{"formula": "monoclinic VAlTe2O8", "sg": "P21/c", "case": "on the r2SCAN+rVV10 structure", "xc": "TASK", "calculated minimum direct band gap [eV]": 3.29, "observed": "band gap 2.9 eV (UV-vis diffuse reflectance)"}
{"formula": "rock-salt CaO", "sg": "Fm-3m", "case": "on the r2SCAN structure", "xc": "HLE17", "calculated electronic band gap [eV]": 4.5, "observed": "band gap 6.9 eV (rocksalt)"}